First-principles data

When PrPdIn₅ (P4/mmm) is calculated with r²SCAN, the shear modulus is 29 GPa and the Young's modulus is 75 GPa. When lanthanum cuprate (Cmce) is calculated with r²SCAN, the shear modulus is 64 GPa and the Young's modulus is 166 GPa. As measured, La2CuO4 (Cmce) has a shear modulus of 63 GPa (ceramic, corrected to zero porosity) and a Young's modulus of 161.1 GPa (ceramic, corrected to zero porosity). We ran r²SCAN on Cu2Sn (P4/nmm) and found that its shear modulus is 38 GPa and its Young's modulus is 102 GPa. When ordered BaZr₀.₇₅Ti₀.₂₅O₃ (Im3̄m) is calculated with r²SCAN, the shear modulus is 104 GPa and the Young's modulus is 259 GPa. When Ni₆GaTe₂ (I4̄m2) is calculated with r²SCAN, the shear modulus is 41 GPa and the Young's modulus is 111 GPa. When ordered Mg₀.₅Zn₀.₅SiAs₂ (I4̄) is calculated with r²SCAN, the shear modulus is 39 GPa and the Young's modulus is 98 GPa. When Cu₃BS₄ (I4̄2m) is calculated with r²SCAN, the shear modulus is 39 GPa and the Young's modulus is 104 GPa. We ran r²SCAN on B2 NiAl (Pm-3m) and found that its shear modulus is 84 GPa and its Young's modulus is 218 GPa. In the lab, it shows a shear modulus of 71.5 GPa (B2, 298 K) and a Young's modulus of 188 GPa. We ran r²SCAN on SrCu₄P₃ (P4/mmm) and found that its shear modulus is 55 GPa and its Young's modulus is 141 GPa. We ran r²SCAN on W₅Mo (Cmmm) and found that its shear modulus is 156 GPa and its Young's modulus is 401 GPa. We ran r²SCAN on Tb₃CoO₆ (Cmc2₁) and found that its shear modulus is 59 GPa and its Young's modulus is 157 GPa. We ran r2SCAN+U on Li₂₃CuMn₄Cl₃₂ (C2/m) and found that its shear modulus is 19 GPa and its Young's modulus is 47 GPa.